First-principles data

Compound, Space group, Method, Volume [Å^3/atom], measured
Fe2WO6, "P4_2/mnm, No. 136", DFT-PBE, 10.8, Fe2WO6 (Pbcn): volume = 10.59 Å³/atom (diffraction)
Rb2LiInBr6, Fm-3m, r2SCAN+rVV10, 30.6, -
BaTiN2, I-42d, HSEsol, 16.4, -
U5Co9B4, "P6/mmm, No. 191", DFT-r2SCAN, 12.8, -